Computed values

Formula, Space group, Case, Theory, Remark, Result, lab value
marcasite-type FeSe2, -, "Fe_Se⁰, 24-atom host supercell", PBE, doubtful, net spin magnetization integrated over the cell 2 μB, -
Zn5S4Te, I-4m2, -, optB86b-vdW, -, calculated minimum direct band gap 1.157 eV, -
rock-salt NaH, -, -, GW (G0W0 from PBE), -, calculated electronic band gap 6.08 eV, -
Ni, Fm-3m, "(001) surface, 10.5 Å film", PET-OMat-S (machine-learned potential), -, γ_surf 2.44 J m-2, "Ni (Fm-3m): mean surface energy 1.94 J/m² (at melting point, in vacuum, zero creep)"
(11-20) Cs4CdAsP surface, #160, 9.3-Å-thick slab, PBEsol, -, conduction band minimum below the vacuum level 2.13 eV, -
Ge3C, #160, -, r2SCAN, -, electronic DOS in a window of about ±0.4 eV centered on the Fermi energy 0.109 states/eV per atom, -
(110) FeNi2 surface, #139, 8.9-Å-thick slab, PBE, -, net magnetization 1.35 μB/atom, -
SnPtS4, C2/m, "sheet, 2 layers", LDA, -, energy of cleavage 0.25 J m-2, -
rock-salt ZnO, Fm-3m, "(110) surface, 9.1 Å film", r2SCAN, -, conduction band minimum below the vacuum level 4.80 eV, ZnO (P63mc): electron affinity 4.35 eV (approximate)
Pd5Cu2, C2/m, "(100) surface, 5.5 Å film", PET-OMat-S (machine-learned potential), -, γ_surf 1.53 J m-2, -
SrMg2Bi2, P-3m1, -, HSE06@PBE, -, calculated minimum direct band gap 1.035 eV, -
AlTaO4, Pbcn, "(010) surface, 16.9 Å film", PBEsol, -, ionization potential (IP) 7.07 eV, -
HfSnSi2O8, #119, -, r2SCAN, -, unit-cell parameter a 6.526 Å; lattice parameter c 6.011 Å, -
2H-SiC, #186, "C_Si⁰, 36-atom host supercell", PBE, -, calculated largest eigenvalue gap in the neighborhood of the Fermi level 2.240 eV; calculated ε(lowest unoccupied) − ε(highest occupied) 2.240 eV, undoped SiC (P63mc): band gap 3.33 eV (optical)
MgZn4O5, #160, "Va_O⁰ (site 1 of 5), 30-atom host supercell", PBEsol, -, calculated largest eigenvalue gap in the neighborhood of the Fermi level 1.272 eV; calculated ε(lowest unoccupied) − ε(highest occupied) 1.272 eV, "Zn0.8Mg0.2O (alloy, wurtzite, P63mc): optical gap 3.75 eV (film, 300 K, nominal composition, Mg fraction 0.1725 by EDX, Tauc plot of absorption)"
In2Al2Se3Te3, #6, "freestanding sheet, 1 layer thick", PBE+D4, -, calculated electronic band gap 0.00 eV, -
ZrHf2S6, -, freestanding sheet, HSE06, -, calculated electronic band gap 1.76 eV, -
(110) NiCu3 surface, #47, 8.3-Å-thick slab, r2SCAN, -, electron work function 4.87 eV, -
kesterite-type Cu2ZnSnSe4, -, "Sb_Sn, sublattice concentration 1/4", optB88-vdW, doubtful: it includes the strain energy of another functional's geometry, ΔE_sub 0.99 eV, -
rock-salt SrSe, #225, "As_Se, sublattice concentration 1/16", LDA, -, net spin magnetization integrated over the cell 0.994 μB; highest spin magnetic moment among all atomic sites 0.402 μB, -
Mo2S3Se, Pm, "sheet, 1 layer", rVV10, doubtful, ionization potential (IP) 6.12 eV, -
(110) CoNiGeSi surface, #25, 8.9-Å-thick slab, LDA, -, electronic DOS in a window of about ±0.2 eV centered on the Fermi energy 0.640 states/eV per atom, -
In2Al3As5, #8, "As_Al⁰ (site 3 of 3), 30-atom cell, μi = μi(pure element)", r2SCAN, doubtful, ΔEf 2.49 eV, -
(010) WMo4C5 surface, #38, 7.2-Å-thick slab, r2SCAN, -, electron work function 4.25 eV, -
In2GaB3N3P3, #157, -, PBE+D3(BJ), doubtful: it includes the strain energy of another functional's geometry, InBNP–GaBNP mixing energy (P3m1 endmembers as reference) -1.979 meV atom⁻¹, -
scheelite SrWO4, -, "N_O, 12.5% N doping", LAK, -, calculated largest eigenvalue gap in the neighborhood of the Fermi level 2.576 eV; calculated ε(lowest unoccupied) − ε(highest occupied) 1.347 eV, -
TaNbN2, P-6m2, "(11-20) surface, 7.4 Å film", PBE, -, electron work function 4.24 eV, -
(010) TiSi surface, #65, 10.5-Å-thick slab, PBE, -, avg. NN distance rNN 2.634 Å; slab thickness d between the centres of the outermost atoms 8.568 Å; minimum atomic pair distance r_min 2.633 Å, -
CdBe4S3Se2, R3m, "neutral Be-on-S antisite (site 1 of 3), 40-atom cell", r2SCAN+D3(BJ)-ATM, -, highest spin magnetic moment among all atomic sites 0.387 μB, -
Pt2GeSi, -, "(001) slab, ~7 Å thick, indexed on the ordered crystal's axes, outermost Ge replaced by Sn", PBEsol, -, electronic DOS in a window of about ±0.2 eV centered on the Fermi energy 0.361 states/eV per atom, -
LaSO, Cmce, "(110) surface, 10.7 Å film", PBEsol, -, calculated electronic band gap 1.76 eV, "bulk LaSO (Cmce): band gap 2.56 eV (powder, diffuse reflectance)"
(0001) beta-Si3N4 surface, -, 5.9-Å-thick slab, optB88-vdW, -, ionization potential (IP) 6.39 eV, -